Calculated properties

Task: estimate the BEEF-vdW result for AsNb₃ in No. 223 (remark: without LO-TO splitting).
Answer: highest zone-center phonon 263 cm⁻¹

Q: What does MACE-MPA-0 (machine-learned potential) give for AsIn₄P₂Te in No. 65 (remark: without LO-TO splitting)?
A: The highest zone-center phonon is 190 cm⁻¹.

Task: estimate the DFT-PBEsol result for Ti2N2S in I4/mmm (on the lattice of Hf2N2S) (remark: without LO-TO splitting).
Answer: highest zone-center phonon 502 cm⁻¹

Task: estimate the vdW-DF-cx result for Ag₅La in No. 216 (remark: without LO-TO splitting).
Answer: highest zone-center phonon 265 cm⁻¹

Q: What does DFT-r2SCAN give for Co6SiGe2 in P-62m (remark: doubtful; without LO-TO splitting)?
A: The highest zone-center phonon is 378 cm⁻¹.

Q: What does DFT-PBEsol give for AlAs₂Ga₃Sb₂ in No. 25 ((100) plane strained biaxially by +0.8%) (remark: without LO-TO splitting)?
A: The highest zone-center phonon is 342 cm⁻¹.

Task: estimate the DFT-PBEsol result for ε-FeSi-type NiSi ((001) plane strained biaxially by -1%) (remark: without LO-TO splitting).
Answer: highest zone-center phonon 390 cm⁻¹
Experiment gives NiSi (Pnma) a highest zone-centre phonon of 398 cm⁻¹ (film, Raman scattering at room temperature).

Task: estimate the DFT-PBEsol result for AlAs₅BGa₃ in No. 44 (remark: without LO-TO splitting).
Answer: highest zone-center phonon 565 cm⁻¹

Task: estimate the DFT-r2SCAN result for O₄PbZn₂ in No. 227 (lattice parameters set to Ni₂PbO₄ values) (remark: without LO-TO splitting).
Answer: highest zone-center phonon 663 cm⁻¹

Task: estimate the PET-OMat-S (machine-learned potential) result for GaMnSi in No. 139 (remark: without LO-TO splitting).
Answer: highest zone-center phonon 432 cm⁻¹

Task: estimate the PET-OMat-S (machine-learned potential) result for CaPt₂Y in No. 123 (uniaxial [001] strain of +0.75%) (remark: without LO-TO splitting).
Answer: highest zone-center phonon 219 cm⁻¹

Q: What does Stillinger-Weber (force field) give for Hg₄SSeTe₂ in No. 121 (uniaxial [110] strain of +1.2%) (remark: without LO-TO splitting)?
A: The highest zone-center phonon is 323 cm⁻¹.

Task: estimate the r2SCAN+D3(BJ) result for BaVSbO6 in P312 (remark: without LO-TO splitting).
Answer: highest zone-center phonon 703 cm⁻¹

Task: estimate the PET-OMat-S (machine-learned potential) result for Ta₅Zr in No. 65 (remark: without LO-TO splitting).
Answer: highest zone-center phonon 175 cm⁻¹

Q: What does DFT-r2SCAN give for As₂NiScSr in No. 119 (remark: without LO-TO splitting)?
A: The highest zone-center phonon is 309 cm⁻¹.

Task: estimate the PET-MAD-S 1.6 (machine-learned potential) result for AgAuPt₂ in No. 10 ((001) plane strained biaxially by +1%) (remark: without LO-TO splitting).
Answer: highest zone-center phonon 191 cm⁻¹